DFT results

Compound, Symmetry, Case, Functional, Remark, Result, observed
Li2SrTa2Se7, I4/mmm, -, PET-MAD-S 1.6 (machine-learned potential), -, wavenumber of the lowest-lying optical phonon at the Brillouin zone centre (negative if imaginary) -85.41 cm^-1, -
PbHgSSe, R3m, -, DFT-PBE, -, mh* (harmonic average over directions) 0.562 m_0; single-crystal elastic constant C11 45.10 GPa; single-crystal elastic constant C12 32.16 GPa; single-crystal elastic constant C13 21.09 GPa; single-crystal elastic constant C33 34.50 GPa, -
trigonal TiMoN, P3m1, -, SevenNet-l3i5 (machine-learned potential), -, K0 276 GPa, -
tetragonal SnGeTe2, P4/mmm, -, DFT (LDA), -, formation energy from the elements -0.1 eV/atom, -
tetragonal LuSnAlC2, P-4m2, -, PET-OMAD-S (machine-learned potential), -, wavenumber of the lowest-lying optical phonon at the Brillouin zone centre (negative if imaginary) -62.78 cm^-1, -
CdI2, -, "isolated sheet, biaxially strained in plane by +1.5%", HSE06@PBE, -, theoretical band gap 3.4 eV, -
Hf4PtS8TeSe, -, "isolated sheet, biaxially strained in plane by +2.25%", DFT (r2SCAN), -, electron affinity (EA) 5.1 eV, -
hexagonal SiC, P-6m2, -, PBE+D4, -, formation energy from the elements 0.9 eV/atom, SiC (phase not stated): formation enthalpy = -0.338 eV/atom (298 K)
cubic Al2CO, F-43m, -, PBE+D3(BJ), -, average volume per atom 11 Å³ per atom, -
WPCl, -, "isolated sheet, biaxially strained in plane by +2%", DFT-PBE, without LO-TO splitting, maximum zone-center phonon frequency (no LO-TO splitting) 366 cm^-1, -
BiGaO3, P63/mmc, -, DFT-PBEsol, doubtful, mh* (harmonic average over directions) 1.237 m_0, -
rhombohedral Ga3In2Sb5, R3m, -, PET-OMAD-S (machine-learned potential), without LO-TO splitting, maximum zone-center phonon frequency (no LO-TO splitting) 209 cm^-1, -
Nb3VSe4Te4, P3m1, +1% biaxial strain in the (10-10) plane, PBE+D3(BJ), -, "maximum spin magnetic moment on a single atom 0.781 μB; strain energy per atom 1.132 meV per atom; average in-plane normal stress (+ tensile, − compressive) 0.918 GPa", -
monoclinic MgCdZn4O6, P2/m, +0.8% biaxial strain parallel to (001), DFT-PBE, -, theoretical min. direct gap 1.032 eV, -
monoclinic MgPbGe2N4, Cm, -, PBE+D3, -, average volume per atom 14 Å³ per atom, -
trigonal Sn2Zn2S3Se, P3m1, -, DFT (r2SCAN), -, theoretical min. direct gap 1.432 eV, -
trigonal Hg2Zn2S3Se, P3m1, -, DFT-PBEsol, -, average electron effective mass 0.06 m_0, -
trigonal Ti2MoN3, P-3m1, under 5 GPa, SCAN, -, DOS near EF (about ±0.2 eV) 0.487 states/eV per atom, -
orthorhombic In3Sn, Pmmn, -, MS2, doubtful: it includes the strain energy of another functional's geometry, formation energy from the elements 0.0 eV/atom, -
rock-salt NaF, Fm-3m, -, PET-OMAD-S (machine-learned potential), without LO-TO splitting, maximum zone-center phonon frequency (no LO-TO splitting) 237 cm^-1, highest zone-centre phonon = 250.5 cm⁻¹
tetragonal Pb2HfTiO6, P4mm, +2% biaxial strain parallel to (001), DFT-PBEsol, -, average volume per atom 14 Å³ per atom, -
orthorhombic GaAl4P5, Imm2, under 1 GPa, DFT-PBE, -, average volume per atom 21 Å³ per atom, -
monoclinic TaCr3VN5, Cm, +1.2% [010] uniaxial strain, SCAN, -, DOS near EF (about ±0.2 eV) 0.717 states/eV per atom; strain energy per atom 2.137 meV per atom; axial stress under uniaxial loading (tensile positive) 6.589 GPa, -
PdTeSe, C2/m, -1.5% uniaxial strain along [010], DFT-PBE, -, DOS near EF (about ±0.2 eV) 0.462 states/eV per atom; strain energy per atom 1.189 meV per atom; axial stress under uniaxial loading (tensile positive) -1.093 GPa, -
hexagonal-diamond Ge, P63/mmc, +1.5% biaxial strain parallel to (0001), Tersoff (force field), without LO-TO splitting, maximum zone-center phonon frequency (no LO-TO splitting) 325 cm^-1, "unstrained Ge (4-layer polytype, P63/mmc): highest zone-centre phonon = 299 cm⁻¹ (powder, Raman)"
tetragonal PbTi2SnO6, P4/mmm, -, DFT (r2SCAN), -, formation energy from the elements -2.4 eV/atom, -
tetragonal VO, I-4m2, same cell size and shape as FeO, r²SCAN+rVV10, -, total magnetic moment per atom 0.0 μB per atom, -
orthorhombic Nb2O5, Cmmm, -, DFT-PBEsol, -, longest Nb–X distance (X = first-shell neighbor) 2.213 Å, -
cubic In3GaAs4, P-43m, -, DFT (LDA), -, K0 63 GPa, -
orthorhombic Ga4Al2P5As, Pmm2, "-1.5% strain along [010], no Poisson relaxation", DFT-PBEsol, -, average electron effective mass 0.36 m_0, -
orthorhombic Ga3Sb2As, Imm2, -, PET-OMat-S (machine-learned potential), -, average volume per atom 28 Å³ per atom, -
cubic SnGe5N8, F-43m, -, DFT-PBE, -, average volume per atom 11 Å³ per atom, -